In experiments on unstrained SiO2 (P42/mnm), the optical gap is 8.75 eV (single crystal, 290 K, optical absorption threshold). At the HSE06@PBE level, stishovite (SiO2) (P42/mnm) (+0.75% shear strain between [110] and [001]) shows a calculated E_gap of 7.52 eV.
According to PET-OMAD-S (machine-learned potential), Sn3GeSi2N8 (Pm) (-1.5% biaxial strain in the (001) plane) has a strain-induced change in total energy of 4.569 meV/atom and a ⟨σ∥⟩ (tension positive) of -3.676 GPa.